Calculated properties

With DFT-LDA, we obtain for a sheet of GeI2 (space group R-3m) (1 layer) a theoretical VBM–CBM gap of 2.00 eV. Measurements on bulk GeI2 (P-3m1) find a band gap of 2.59 eV (optical measurement).
With DFT (r2SCAN), we obtain for Pb4SeSTe2 (space group P4/mmm) a volume per atom of 31.7 Å³/atom.
Calculations on a sheet of Ge2SSe with HSE06@PBE yield a VBM depth below vacuum of 4.43 eV.
With DFT (PBEsol), we obtain for HfZrO4 (space group P2_1/m) a theoretical max. energy gap near E_F of 4.239 eV and a theoretical HOMO-LUMO gap of 4.239 eV.
With rVV10, we obtain for Al2AsI (space group Cm) a volume per atom of 29.3 Å³/atom.
Calculations on a neutral zinc vacancy (V_Zn) in Mg3ZnO4 (space group Pm-3m) (32-atom supercell) with hybrid DFT (HSE06) (remark: doubtful: the moment doesn't fit the electron count, so bands are partly filled on this k-mesh) yield a theoretical max. energy gap near E_F of 4.471 eV, a theoretical HOMO-LUMO gap of 0.000 eV, a total spin magnetic moment of the cell of 0.750 Bohr magnetons and a largest on-site spin moment of 0.053 Bohr magnetons.
With DFT (PBE), we obtain for a neutral oxygen vacancy (V_O) (next to 1 W) in WMoO6 (space group P4mm) (32-atom supercell) (remark: doubtful) a theoretical max. energy gap near E_F of 0.355 eV.
With r2SCAN+rVV10, we obtain for a sheet of BiNbS2Se2 (space group Pm) (thickness of 2 layers) (remark: doubtful) a VBM depth below vacuum of 5.68 eV.
With LDA+U, we obtain for a vanadium substitutional on tungsten in α-WO3 (space group P4/ncc) (1 of 8 replaced) (remark: doubtful) a total spin magnetic moment of the cell of 0.328 Bohr magnetons and a largest on-site spin moment of 0.052 Bohr magnetons.
Calculations on Cu2In2HfSnO8 (space group Imm2) with DFT-LDA yield a magnetization M of 0.01 μB per atom.
With DFT (r2SCAN), we obtain for a (11-20)-oriented K2CdZnBi2 surface (space group P-6m2) (4.8 Å thick layer) a theoretical VBM–CBM gap of 1.27 eV.
Calculations on AgCdIn (space group Fmmm) with AM05 yield a density of states within about 0.2 eV of the Fermi energy of 0.309 states/eV per atom.